formula & space group & case & theory & remark & result & experiment \\
\hline
trigonal BaLuO6I & P312 & - & PBEsol+D3(BJ) & doubtful & hole mass (harmonic mean over directions) 4.961 m_e & - \\
orthorhombic Y2Ni3 & Cmce & - & HSE06 & without LO-TO splitting & highest zone-center phonon frequency 262 cm-1 & - \\
orthorhombic VSi2 & Pnma & - & MS0 & - & reflectance at 589 nm 44.06 %; refractive index at 589 nm 4.314; extinction coefficient at 589 nm 1.616; refractive index at 193 nm 1.979; extinction coefficient at 193 nm 3.910 & VSi2 (P6222): refractive index 3.849 \\
rhombohedral CaNi4In2Sn & R-3m & - & PBEsol & - & volume 16.6 Å³/atom & - \\
tetragonal Nb2Co4AlGa & P4/mmm & P4/mmm order with 100% unlike pairs & r2SCAN & - & lattice constant a 4.192 Å; lattice constant c 5.920 Å; density 8.273 g/cm³; mean distance to the nearest neighbour 2.563 Å & - \\
C14 TiCr2 & P63/mmc & -2.25% biaxial strain in the (10-10) plane, other dimensions held & r²SCAN-L & - & density of states within about 0.4 eV of the Fermi level 0.725 states/eV per atom & - \\
trigonal Na2HfF6 & P-31m & - & MS-B86bl & - & calculated band gap 8.05 eV & - \\
MgNb3Ir2NiIn2 & Amm2 & - & PBEsol & without LO-TO splitting & highest zone-center phonon frequency 335 cm-1 & - \\
TiCr2AlC2 & P63/mmc & - & r²SCAN+rVV10 & - & calculated band gap 0.00 eV & - \\
trigonal In4Ga2P5As & P3m1 & - & TM & doubtful: it includes the strain energy of another functional's geometry & formation energy -0.19 eV/atom & - \\
tetragonal AuZn2Ag & P4/mmm & - & r2SCAN & - & density of states within about 0.2 eV of the Fermi level 0.230 states/eV per atom; mean Fermi velocity 13.57 10⁵ m/s & - \\
hexagonal CdWN2 & P63/mmc & on the lattice of ZnWN2 & HSE06 & - & calculated smallest direct gap 2.247 eV; hole mass (harmonic mean over directions) 0.676 m_e; shear modulus (Hill average) 182.8 GPa; Young's modulus (Hill average) 485.6 GPa; elastic constant C11 716.4 GPa; elastic constant C12 350.8 GPa & - \\
Au2I4BrCl & Pm & - & r2SCAN & doubtful & hole mass (harmonic mean over directions) 0.709 m_e & - \\
orthorhombic FePd4Au & Pmmm & spins up-up-down-down & PBEsol & - & mean distance to the nearest neighbour 2.670 Å & - \\
monoclinic C6H8N2O2 & P21/c & +2.4% biaxial strain in the (001) plane & optB88-vdW & - & hole mass (harmonic mean over directions) 3.237 m_e & - \\
tetragonal Al2Zr2TeSe & P4mm & - & r2SCAN & - & volume 22.0 Å³/atom & - \\
monoclinic MgZn3SeSTe2 & Cm & - & MACE-MPA-0 (machine-learned potential) & - & bulk modulus 47 GPa & - \\
Ta2Nb7 & C2/m & at 6 GPa & LDA & - & density of states within about 0.2 eV of the Fermi level 1.409 states/eV per atom & - \\
tetragonal Zn2MgSi2O7 & P-421m & - & SevenNet-0 (machine-learned potential) & - & formation energy -2.18 eV/atom & - \\
monoclinic HfWSe4 & P2/m & +2.25% biaxial strain in the (001) plane & rVV10 & - & density of states within about 0.2 eV of the Fermi level 0.629 states/eV per atom; energy relative to the unstrained cell 8.926 meV/atom; mean in-plane stress, positive in tension 2.626 GPa & - \\
tetragonal MgTe & P42/mnm & +0.5% uniaxial strain along [100] & RS-DDH & doubtful: the k-points may have missed a band edge, or a crossing of bands & calculated band gap 3.58 eV & unstrained MgTe (phase not stated): band gap 3.5 eV (approximate) \\
γ-Ni2SiO4 & - & - & r²SCANh & - & largest spin moment on one atom 1.705 μB & Ni2SiO4 (Pnma): ordered moment 2.03 μB (for Ni, 2 K, neutron powder diffraction) \\
orthorhombic Ta2NbIr3Ga3 & Amm2 & on the lattice of Ta2NbIr3Al3 & PBEsol & - & density of states within about 0.2 eV of the Fermi level 0.377 states/eV per atom & - \\
Ti3WCo2Ge3 & Amm2 & - & SevenNet-l3i5 (machine-learned potential) & - & formation energy -0.58 eV/atom & - \\